Calculated properties

SSeSn, two-dimensional structure, both in-plane lattice constants changed by +3% by DFT-LDA => strain energy 19.31 meV atom⁻¹, mean in-plane 2D stress (positive = tensile) 2.365 N/m
ilmenite-type O$_3$SiZn in R-3, uniaxial strain ∥ [1-100]: -0.75% by MACE-MPA-0 (machine-learned potential) => V/N 9.3 Å³/atom; vs measured: unstrained O3SiZn (C2/c): volume 11.05 Å³/atom (diffraction)
zinc-blende CrSe by DFT (PBEsol) => V/N 23.4 Å³/atom; vs measured: CrSe (P63/mmc): volume 17.69 Å³/atom (diffraction)
CuAu-I ordered InGaAs2 in P-4m2 by DFT (PBE) (remark: doubtful) => modulus of rigidity (Hill average) 28.91 GPa, E$_{Hill}$ 73.53 GPa, c$_{11}$ 93.58 GPa, c$_{12}$ 27.03 GPa, c$_{13}$ 39.53 GPa, c$_{33}$ 83.57 GPa
PtS$_2$ in P-3m1 by PBE+D3(BJ) => density 8.315 g/cm³, average nearest-neighbor distance 2.392 Å, lattice parameter along the a axis 3.579 Å, c 4.666 Å, average nearest-neighbor distance at the 3-coordinate S site 2.392 Å; vs measured: density 7.66 g/cm³ (298 K), a = 3.54, c = 5.02 Å (CdI2 type (C6))
AlN by HSEsol => theoretical direct gap E$_g$,dir 5.364 eV; vs measured: band gap 6.02 eV (wurtzite, 298 K)
pyrochlore La2Hf2O7 in Fd-3m by DFT (PBEsol) => density 8.130 g/cm³, average nearest-neighbor distance 2.142 Å, lattice parameter along the a axis 10.69 Å, average nearest-neighbor distance at the 6-coordinate Hf site 2.077 Å; vs measured: density 7.84 g/cm³ (pyrochlore), a = 10.78 Å (pyrochlore)
Sr2CaOsO6 in Fm-3m by DFT (PBEsol) => electronic density of states near the Fermi level (within about 0.2 eV) 0.475 states/eV per atom, spin polarisation near the Fermi level 46.72 %, maximum spin magnetic moment on a single atom 1.033 μ_B
AsMgNa in P4/nmm, at p = 1 GPa by DFT (PBEsol) => theoretical electronic band gap 1.11 eV
CoMgNi in Amm2 by DFT (PBE) => V/N 13.2 Å³/atom
ordered Ga$_{0.2}$Al$_{0.8}$P in Imm2, uniaxial strain ∥ [010]: -1% by PBE0@PBE => theoretical direct gap E$_g$,dir 3.005 eV
CoCuAl5 in Cm, -1.2% uniaxial strain along [010] by DFT (PBEsol) => theoretical electronic band gap 0.00 eV